{"compound": "germanium(IV) sulfide (GeS₂)", "space_group": "Pa3̄", "method": "PBE+D3(BJ)", "formation energy [eV per atom]": -0.13, "experimental value": "GeS2 (phase not stated): formation enthalpy -125.4 kJ/mol (298 K)"}
{"compound": "ZrMn6Sn6", "space_group": "P6/mmm", "method": "optB88-vdW", "largest spin moment on one atom [μB]": 2.221, "experimental value": "ordered moment 2.11 μB (for Mn, at 2 K, by neutron diffraction)"}
{"compound": "AlB₃N₂P₂", "system": "2D form, biaxial strain ε∥ = +1.5%", "method": "DFT (PBE)", "remark": "doubtful", "electron affinity [eV]": 3.62}
{"compound": "CdSnO₂", "space_group": "P4mm", "method": "DFT (LDA)", "remark": "doubtful: it includes the strain energy of another functional's geometry", "formation energy [eV per atom]": -1.05}
{"compound": "ScGe₂SbS₅", "space_group": "P3m1", "method": "rev-vdW-DF2", "remark": "doubtful", "mean electron effective mass [electron masses]": 0.77}
{"compound": "ordered HfPtS₀.₅Se₃.₅", "space_group": "P3m1", "system": "+1.5% (0001) biaxial strain, out-of-plane dimension fixed", "method": "PBE+D3(BJ)", "calculated band gap [eV]": 0.00}
{"compound": "BaCoGe₂", "space_group": "Pnma", "method": "DFT (PBE)", "net magnetic moment [μB per atom]": 0.00}
{"compound": "dimercury dichloride (HgCl)", "space_group": "I4/mmm", "method": "LDA (VWN)", "calculated band gap [eV]": 2.20, "experimental value": "band gap 3.5 eV"}
{"compound": "wolframite-type ScNbO4", "space_group": "P2/c", "system": "+2% biaxial strain in the (001) plane", "method": "PET-OMAD-S (machine-learned potential)", "volume [Å³ per atom]": 11.8}
{"compound": "SnCdSSe", "system": "2D form, biaxial strain ε∥ = -0.8%", "method": "DFT (LDA)", "remark": "doubtful", "ionization potential [eV]": 4.49}
{"compound": "MnVO2S2", "space_group": "Pm", "system": "at 12 GPa", "method": "DFT (PBEsol)", "longest distance from O to its first shell of neighbours [Å]": 1.906, "change in volume [%]": -9.529}
{"compound": "sodium ferrite (NaFeO₂)", "space_group": "C2/m", "system": "-2% axial strain in the [001] direction", "method": "DFT (r2SCAN)", "net magnetic moment [μB per atom]": 0.00, "experimental value": "unstrained NaFeO2 (R-3m): saturation moment per atom 1.25 μB (in a saturating field, pulsed-field magnetization to 25 T)"}
{"compound": "NiSnH3", "space_group": "Cmcm", "method": "DFT (LDA)", "formation energy [eV per atom]": 0.01}
{"compound": "Os3NiSb3As5", "space_group": "Pm", "method": "PET-OMat-S (machine-learned potential)", "shear modulus (Hill average) [GPa]": 73.58, "Young's modulus (Hill average) [GPa]": 185.7}
{"compound": "theta-dinickel silicide", "method": "DFT (PBE)", "formation energy [eV per atom]": -0.50, "experimental value": "Ni2Si (anti-PbCl2 type, low-temperature form, Pnma): formation enthalpy -132 kJ/mol (298 K)"}
{"compound": "Ca2In", "space_group": "Pnma", "method": "PBE+D3(BJ)", "density of states within about 0.4 eV of the Fermi level [states/eV per atom]": 0.778}
{"compound": "ordered Ge₀.₅Sn₀.₅S₀.₅Se₀.₅", "space_group": "Pmm2", "method": "DFT (PBE)", "density [g/cm³]": 4.989, "mean distance to the nearest neighbour [Å]": 2.722, "lattice constant a [Å]": 3.988, "lattice constant b [Å]": 5.768, "lattice constant c [Å]": 4.375, "mean distance from the Ge site to its 6 nearest neighbours [Å]": 2.961}
{"compound": "Cd₂ZnTe₃", "space_group": "I4̄m2", "method": "DFT (PBEsol)", "remark": "without LO-TO splitting", "highest zone-center phonon frequency [cm⁻¹]": 174}
{"compound": "Mn₂FeTe₃", "space_group": "R32", "method": "DFT (PBEsol)", "density of states within about 0.4 eV of the Fermi level [states/eV per atom]": 1.023, "spin polarisation near the Fermi level [%]": -42.17, "largest spin moment on one atom [μB]": 3.576}
{"compound": "L12 NiAu₃", "space_group": "Pm3̄m", "method": "EAM (force field)", "longitudinal speed of sound in a polycrystal [km/s]": 3.534, "transverse speed of sound in a polycrystal [km/s]": 1.497, "elastic Debye temperature [K]": 201.7}
{"compound": "Mg5Sn2O7", "space_group": "C2/m", "system": "on the lattice of Mg5Zn2O7", "method": "DFT (r2SCAN)", "calculated band gap [eV]": 0.61}
{"compound": "In₆As₅N", "space_group": "P31m", "method": "PET-OMat-S+D3(BJ) (machine-learned potential)", "remark": "without LO-TO splitting", "highest zone-center phonon frequency [cm⁻¹]": 468}
{"compound": "ordered SnS₀.₅SeTe₀.₅", "space_group": "P3m1", "system": "P = 2 GPa", "method": "PBE+D3(BJ)", "lattice constant a [Å]": 3.772, "lattice constant c [Å]": 11.98, "density [g/cm³]": 6.244, "mean distance to the nearest neighbour [Å]": 2.763, "shortest distance from S to its first shell of neighbours [Å]": 2.625, "longest distance from S to its first shell of neighbours [Å]": 2.625}
{"compound": "ordered Sc₀.₅Al₀.₅N", "space_group": "P4/mmm", "system": "biaxial ε∥ = -2%, (110) plane", "method": "DFT (PBE)", "volume [Å³ per atom]": 9.9}